Calculated properties

crystal & space group & case & theory & remark & calculated VBM–CBM gap [eV] & measured \\
\hline
SrBrCl & F$\bar{4}$3m, No. 216 & - & HSE06 hybrid DFT & - & 5.90 & - \\
CuPtHf$_{4}$ & P4/mmm, No. 123 & - & PBEsol+SOC & - & 0.00 & - \\
Ag$_{2}$CaSr & Fm$\bar{3}$m, No. 225 & - & DFT-LDA & - & 0.00 & - \\
Al$_{2}$InP$_{3}$ & Imm2, No. 44 & at 3 GPa & HLE17 & - & 2.50 & - \\
NbCo$_{2}$Si$_{2}$ & I4/mmm, No. 139 & on the lattice of Co2HfSi2 & HSE12s & - & 0.00 & - \\
Bi$_{3}$Sn$_{2}$Zn$_{2}$As & C2, No. 5 & - & DFT (PBEsol) & - & 0.00 & - \\
In3As2N & Cmc21 & - & DFT-LDA & - & 0.00 & - \\
WGa & Cmcm & - & HSE06 hybrid DFT & - & 0.00 & - \\
rock-salt GaN & Fm-3m & -3% biaxial strain in the (111) plane, other dimensions held & HSE06 hybrid DFT & - & 2.30 & unstrained GaN (P63mc): band gap 3.45 eV (298 K, direct) \\
Bi$_{2}$MgBa$_{2}$ & Cmc2$_{1}$, No. 36 & - & DD-r2SCANH & - & 1.20 & - \\
Zn$_{4}$SeS$_{2}$Te & Cm, No. 8 & - & HSE06 hybrid DFT & - & 1.69 & - \\
SnZn$_{2}$SiSbAs$_{3}$ & P1, No. 1 & - & r2SCAN+SOC & - & 0.57 & - \\
GaPt$_{2}$Ag$_{4}$Si & P$\bar{6}$m2, No. 187 & on the lattice of Mg4Pt2GaSi & HISS & - & 0.00 & - \\
cadmium oxide & P3m1, No. 156 & - & M08-HX & - & 3.82 & CdO (Fm-3m): optical gap 2.3 eV (direct) \\
SnInCu$_{6}$ & Fm$\bar{3}$m, No. 225 & on the lattice of Ag6InSn & HSE06 hybrid DFT & - & 0.00 & - \\
Pt$_{7}$Sb & Fm$\bar{3}$m, No. 225 & - & rMS-RPBEl & - & 0.00 & - \\
Y$_{4}$SeO$_{3}$F$_{4}$ & I4mm, No. 107 & - & CAM-B3LYP & - & 6.10 & - \\
Sc2ZnTiO6 & R-3 & - & HSE06 hybrid DFT & - & 4.79 & - \\
pyrochlore Lu2Ti2O7 & Fd-3m & -0.5% uniaxial strain along [001] & HSE06 hybrid DFT & - & 4.32 & - \\
4H-SnS2 & P63mc & +3.6% shear strain between [0001] and [1-100] & HSE06+D3 & - & 2.35 & unstrained SnS2 (4-layer polytype, P63mc): band gap 2.22 eV (optical absorption) \\
CClN & Pmmn, No. 59 & at 3 GPa & HSE06+D3 & - & 6.73 & - \\
Al$_{2}$TeSe & C2, No. 5 & - & HISS & - & 0.00 & - \\
MgCs$_{2}$I$_{3}$Br & Immm, No. 71 & - & HSE06 hybrid DFT & - & 3.83 & - \\
indium arsenide & P4$_{2}$/mnm, No. 136 & - & M06-2X & - & 3.06 & InAs (sphalerite, F-43m): band gap 0.36 eV (at Γ) \\
In$_{5}$P$_{2}$Sb$_{3}$ & Imm2, No. 44 & - & optB88-vdW & - & 0.00 & - \\
zincblende gallium arsenide & F$\bar{4}$3m, No. 216 & +3.6% uniaxial strain along [111] & N12-SX & - & 1.09 & unstrained GaAs (sphalerite, F-43m): band gap 1.42 eV (298 K) \\
BaCsSbBr$_{6}$ & P312, No. 149 & - & DSH & - & 5.28 & - \\
K2MgZnSTe2 & Cm & on the lattice of K2ZnCdSTe2 & HSE06 hybrid DFT & - & 2.92 & - \\
PN$_{2}$Br$_{5}$ & P1, No. 1 & - & BEEF-vdW & - & 1.74 & - \\
tetradymite-type Sb2SeTe2 & R-3m & +6.75% shear strain between [1-100] and [0001] & optPBE-vdW & doubtful: the gap is so narrow that the bands may be crossed or inverted & 0.04 & unstrained Sb2SeTe2 (R-3m): band gap 0.34 eV (296 K, optical transmission) \\
Nb6Cr & C2/m & +1% uniaxial strain along [100], other dimensions held & HSE12s & - & 0.00 & - \\
InGa5Sb6 & P3m1 & -2% biaxial strain in the (10-10) plane & DFT-LDA & - & 0.00 & - \\